First-principles data

| Compound | Symmetry | Theory | Remark | Result | observed |
|---|---|---|---|---|---|
| MgSnO | Pmmm | r2SCAN+rVV10 | - | E_f -1.96 eV atom⁻¹ | - |
| KPF6 | R-3 | r2SCAN meta-GGA | - | B_0 22 GPa | KPF6 (phase not stated): bulk modulus = 15 GPa |
| CoAl2Si | Cmcm | r2SCAN meta-GGA | - | E_f -0.27 eV atom⁻¹ | - |
| PdVSe4 | R-3m | r2SCAN meta-GGA | - | E_f -0.54 eV atom⁻¹ | - |
| InAl3O6 | P-3m1 | the learned potential PET-MAD, at its own relaxed structure and not DFT's | - | mean atomic volume of the MLFF-optimized structure 9.97 Å³/atom; MLIP formation energy (MLIP-relaxed structures) -2.841 eV atom⁻¹; ML-potential decomposition energy (negative if stable, all structures relaxed with the same potential) 101 meV/atom | - |
| VSCl | Cc | r2SCAN+rVV10 | - | magnetization M 0.67 Bohr magnetons per atom | - |
| SrSc2O2 | C2/m | r2SCAN meta-GGA | - | E_f -2.42 eV atom⁻¹ | - |
| Ge3C3Sb2 | P-3m1 | r2SCAN+rVV10 | - | density 4.63 g cm⁻³; decomposition energy ΔE_d (compound minus competing phases) 156 meV/atom; cohesion energy 4.96 eV atom⁻¹; DOS(E_F) 0.36 per eV per atom | - |
| CmSI | Pmmn | PBEsol with spin-orbit coupling, self-consistent | - | K (self-consistent PBEsol+SOC) 1.52 MJ/m³; magnetic anisotropy energy (MAE) per magnetic atom from self-consistent PBEsol calculations 1.016 meV | - |
| Tl6Se2S (40-1) | C2/m | r2SCAN+rVV10 | perhaps lowered by a distortion | γ_surf 0.30 J/m2 | - |
| TaO2 | P2_1/c | r2SCAN meta-GGA | - | density 10.11 g cm⁻³; cohesion energy 7.40 eV atom⁻¹ | TaO2 (P42/mnm): density = 9950 kg/m³, or 9.95 g/cm³ |
| WTeO6 | Imma | r2SCAN meta-GGA | - | magnetization M 0.00 Bohr magnetons per atom | - |
| Co2FeGa | Fm-3m | DFT (PBEsol) | - | mean atomic volume 11.2 Å³/atom | volume = 11.80 Å³/atom (diffraction) |
| MgAlNbO5 | P-1 | the learned potential PET-MAD, at its own relaxed structure and not DFT's | - | mean atomic volume of the MLFF-optimized structure 10.30 Å³/atom; MLIP formation energy (MLIP-relaxed structures) -3.080 eV atom⁻¹; ML-potential decomposition energy (negative if stable, all structures relaxed with the same potential) 29 meV/atom | - |
| FeCrO3 | C2/m | HSE06 hybrid DFT | - | calculated E_g 3.57 eV | FeCrO3 (alloy, R-3c): band gap = 1.67 eV (diffuse reflectance at room temperature) |
| ScIn3O3 | P-3 | r2SCAN meta-GGA | - | magnetization M 0.00 Bohr magnetons per atom | - |
| VPdCuP2 | Pmn21 | r2SCAN+rVV10 | - | mean atomic volume 13.8 Å³/atom | - |
| SiO2 | I-42d | r2SCAN meta-GGA | - | density 2.23 g cm⁻³; decomposition energy ΔE_d (compound minus competing phases) 6 meV/atom; cohesion energy 6.47 eV atom⁻¹ | SiO2 (amorphous, fused quartz fiber): density = 2.2 g/cm³; SiO2 (phase not stated): cohesive energy = 445.8 kcal/mol (crystalline) |
| Ba2NiC2 | P-3m1 | r2SCAN meta-GGA | - | density 5.20 g cm⁻³; cohesion energy 4.93 eV atom⁻¹; DOS(E_F) 0.458 per eV per atom | - |
| CaFeIn3O4 | Pmmn | r2SCAN meta-GGA | - | E_f -1.54 eV atom⁻¹ | - |
| Ca2Bi2(PO4)3Cl | P1 | r2SCAN meta-GGA | - | density 4.68 g cm⁻³; decomposition energy ΔE_d (compound minus competing phases) 30 meV/atom; cohesion energy 5.18 eV atom⁻¹ | - |
| Sc2InN2 | P6_3/mmc | r2SCAN meta-GGA | - | density 5.56 g cm⁻³; decomposition energy ΔE_d (compound minus competing phases) 377 meV/atom; cohesion energy 5.37 eV atom⁻¹; DOS(E_F) 0.38 per eV per atom | - |
| W2RuC | P6_3/mmc | r2SCAN meta-GGA | - | mean atomic volume 12.7 Å³/atom | - |
| Ni2P2O7 | P-31m | r2SCAN+U | - | rigidity modulus 62.3 GPa | - |